DFT results

compound; symmetry; case; method; remark; result; measured
CsNdO2; No. 166; -; r²SCAN+SOC; -; "maximum spin magnetic moment on a single atom 2.715 μB; maximum magnitude of the site-projected orbital moment 0.561 μB"; -
ZrIr2Fe; No. 123; -; PBEsol; -; "mean density of states in a window of roughly ±0.4 eV centred on E_F 1.026 states/eV per atom; spin polarisation near the Fermi level -31.46 %; max. Γ phonon freq. (computed cell) 243.7 1/cm; maximum spin magnetic moment on a single atom 1.897 μB"; -
TiRhCu2; No. 123; -; HISS; -; calculated energy band gap 0.0 eV; -
BaInAl2Ge; No. 44; -; r2SCAN; -; "mean density of states in a window of roughly ±0.2 eV centred on E_F 0.311 states/eV per atom; direction-averaged ω_p 4.200 eV; product of resistivity and electron mean free path, averaged over directions 23.19 10⁻¹⁶ Ω m²"; -
Mn2CoIn; No. 216; -; HSE06; not the ground state; volume per atom 17 Å3/atom; -
PtAgCu; I4mm; on the lattice of AuAgCu; HSE06; -; "mean density of states in a window of roughly ±0.2 eV centred on E_F 0.294 states/eV per atom; ⟨v_F⟩ 10.68 10⁵ m/s"; -
MgPb2S2Se; No. 71; -; LAK; -; average electron effective mass 0.29 m₀; -
GaS; No. 166; ε_[11-20] = -2%, uniaxial; MACE-MPA-0+D3(BJ) (machine-learned potential); -; volume per atom 22 Å3/atom; unstrained GaS (P63/mmc): volume = 21.57 Å³/atom (diffraction)
ordered W0.5Mo0.5O3; No. 160; at a pressure of 4 GPa; r2SCAN; without LO-TO splitting; highest Γ-point phonon frequency 1087 1/cm; -
ScCu2GaO4; No. 164; (0001) biaxial strain, ε = +1.5%; PET-OMat-S (machine-learned potential); -; "E_strain 3.748 meV per atom; mean biaxial stress (tension positive) 3.179 GPa"; -
Sr4N2HI; No. 166; -; PBEsol; -; average electron effective mass 0.70 m₀; -
CaGeTe2; No. 166; at a pressure of 2 GPa; r2SCAN; -; static ε_r 53; -
V2O; No. 164; same cell size and shape as Ti2O; r2SCAN; -; "mean density of states in a window of roughly ±0.2 eV centred on E_F 1.355 states/eV per atom; ⟨v_F⟩ 2.593 10⁵ m/s"; -
SrMgZnGa2; No. 119; -; optB88-vdW; -; volume per atom 22 Å3/atom; -
TiRuNiAl; No. 216; -; r2SCAN; -; lowest zone-center optical phonon frequency (negative if imaginary) 200.4 1/cm; -
GaPV2O8; No. 12; same cell size and shape as AlGaV2O8; PBEsol; -; net spin moment 0.2 μB per atom; -
sinoite (Si2N2O); -; +1.6% (100) biaxial strain, out-of-plane dimension fixed; evGW0@PBEsol; -; calculated energy band gap 7.0 eV; -
CaCo2Si2; No. 139; (001) biaxial strain, ε = -2.4%; PBEsol; without LO-TO splitting; highest Γ-point phonon frequency 425 1/cm; -
SrTaPt; P4/nmm; -; WC; -; volume per atom 25 Å3/atom; -
MgAs2O6; No. 162; ε_[11-20] = -1.6%, uniaxial; HSE06; -; calculated energy band gap 5.6 eV; -
HfIrSi2; No. 31; -; PET-OMat-S (machine-learned potential); -; lowest zone-center optical phonon frequency (negative if imaginary) 82.03 1/cm; -
CuAgGe2N2O2; No. 6; -; r2SCAN; -; volume per atom 14 Å3/atom; -
SrPtPb3; I4mm; at 5 GPa; HSE06; -; lowest zone-center optical phonon frequency (negative if imaginary) 33.15 1/cm; -
Ta2C; Pnnm; -; r2SCAN; -; "calculated density 15.03 g/cm³; average nearest-neighbor distance ⟨d_NN⟩ 2.162 Å; unit-cell parameter a 4.903 Å; cell length b 5.511 Å; cell parameter along the c axis 3.059 Å; ⟨d_NN⟩ (Ta site, 3-fold coordination) 2.188 Å"; Ta2C (P-3m1): density = 14.9 g/cm³ (X-ray density)
zinc-blende CdS; -; +1% (110) biaxial strain, out-of-plane dimension fixed; DD-PBE0; -; calculated direct gap E_g,dir 2.018 eV; unstrained CdS (zincblende, F-43m): band gap = 2.37 eV
ordered Cs0.5Rb0.5AuTeSe2; No. 5; ε_[100] = +1%, uniaxial; r2SCAN; -; "longest Rb bond length in the first coordination shell 3.985 Å; mean strain normal to the load axis -0.322 %"; -
PdPtAgGa; No. 139; (001) biaxial strain, ε = -1%; MACE-MPA-0 (machine-learned potential); -; "E_strain 1.003 meV per atom; mean biaxial stress (tension positive) -1.049 GPa"; -
Mg5ZnSSe2Te3; No. 6; -; r²SCAN+D4; -; average electron effective mass 0.22 m₀; -
CsVS3; No. 20; -; HSE06; -; calculated energy band gap 0.3 eV; -
ordered In0.8Al0.2N; No. 44; uniaxial strain ∥ [010]: +2.4%, transverse dimensions constant; B1WC; -; calculated energy band gap 0.8 eV; -
ScPt2Zn; No. 139; ε_[100] = -2.25%, uniaxial; MACE-MPA-0 (machine-learned potential); -; "E_strain 3.083 meV per atom; tension-positive uniaxial stress -2.684 GPa"; -
NaAuCdSiS2Se2; No. 1; -; TASK; -; hole effective mass m_h* harmonically averaged over directions 2.042 m₀; -